DFT results

AK13 run on AsSeI (P-1, triclinic), keeping the AsSI lattice finished: calculated VBM–CBM gap = 1.24 eV
HSE06 run on LiLu2OsO6 (P2_1/c, monoclinic) finished: calculated VBM–CBM gap = 1.97 eV
PBEsol+SOC run on Fe2Sb3 (R-3c, rhombohedral), under biaxial strain of -1.5% in the (0001) plane finished: calculated VBM–CBM gap = 0.00 eV
HSEsol run on Al3GaSe6 (Cm, monoclinic) finished: calculated VBM–CBM gap = 2.87 eV
TASK run on alpha-CdP2, external pressure of 3 GPa finished: calculated VBM–CBM gap = 2.14 eV [lab value: CdP2 (P43212) at ambient pressure: band gap 2.02 eV (single crystal, 293 K)]
PBEsol run on Ta4OsFe3 (P4/mmm, tetragonal) finished: calculated VBM–CBM gap = 0.00 eV
r2SCAN run on Zr8Co3Cu (C222), -0.5% biaxial strain in the (010) plane finished: calculated VBM–CBM gap = 0.00 eV
HSE06 run on HfCr3C2N2 (C2/m) finished: calculated VBM–CBM gap = 0.00 eV
r2SCAN run on Ta6VFe (Pmmm, orthorhombic) finished: calculated VBM–CBM gap = 0.00 eV
r2SCAN run on GdC2 (C2/m, monoclinic) finished: calculated VBM–CBM gap = 0.00 eV
HSE06 run on Sr3Ni (P6_322, hexagonal), keeping the Sr3Pt lattice finished: calculated VBM–CBM gap = 0.00 eV
DD-r2SCANH run on CsTlF2 (Amm2) finished: calculated VBM–CBM gap = 5.90 eV
HSEsol run on C10H6Se2 (P-1, triclinic), under biaxial strain of +2% in the (001) plane finished: calculated VBM–CBM gap = 3.14 eV
HSE06 run on HfMoSiC3 (P3m1, trigonal) finished: calculated VBM–CBM gap = 0.00 eV
r2SCAN+rVV10 run on In2TeS (Ima2, orthorhombic), under biaxial strain of -1.2% in the (001) plane (remark: doubtful: the gap is so narrow that the bands may be crossed or inverted) finished: calculated VBM–CBM gap = 0.10 eV
r2SCAN+rVV10 run on MoIr3Si5 (P3m1, trigonal) finished: calculated VBM–CBM gap = 0.00 eV